Computed values

According to BEEF-vdW, Ca3Cu2Zn2P4 in P-3m1 has a calculated lowest direct band-gap energy E_dir of 0.293 eV.

At the DFT-HSE06 level, wurtzite ZnSe in P6_3mc (uniaxial [11-20] strain of +3%, laterally clamped) shows a calculated lowest direct band-gap energy E_dir of 2.213 eV, a harmonic mean of the directional hole effective masses of 0.376 m_0, a strain energy per atom of 6.344 meV atom⁻¹ and a uniaxial normal stress (compression negative) of 2.856 GPa. As measured, unstrained ZnSe (wurtzite, P63mc) has a band gap of 2.83 eV (300 K). As measured, unstrained ZnSe (zincblende, F-43m) has a hole mass of 0.6 m_e.

At the DFT-HSE06 level, YIn5AlN7 in R3m shows a calculated lowest direct band-gap energy E_dir of 1.718 eV.

At the PBEsol+D3(BJ) level, C14H18Cu2Cl4N2 in C2/m shows a calculated lowest direct band-gap energy E_dir of 0.209 eV.

At the PBEsol0 level, CsPbI3 in Cmcm shows a calculated lowest direct band-gap energy E_dir of 3.791 eV.

At the TPSSh level, BeZn3S2Se2 in R3m shows a calculated lowest direct band-gap energy E_dir of 2.779 eV.

According to HSE06+D3, CH3N3O2S in P-1 has a calculated lowest direct band-gap energy E_dir of 5.847 eV.

According to sX-LDA, Pb2SnSiAs4 in I-4 has a calculated lowest direct band-gap energy E_dir of 0.503 eV.

At the DD-r²SCANH level, Sr2ZrTiO6 in P4/mmm shows a calculated lowest direct band-gap energy E_dir of 4.193 eV.

According to PBEsol+D3(BJ), beta-InSe ([1-100], [11-20] shear strain component = +2.4%) has a calculated lowest direct band-gap energy E_dir of 0.387 eV. When unstrained InSe (P63/mmc) is measured, the band gap is 1.27 eV (300 K, optical absorption).

At the DFT-HSE06 level, Ag3InAl2Se6 in I-4 shows a calculated lowest direct band-gap energy E_dir of 1.812 eV.

According to DD-RSH-CAM, ZnSn3O4 in I4mm has a calculated lowest direct band-gap energy E_dir of 2.787 eV.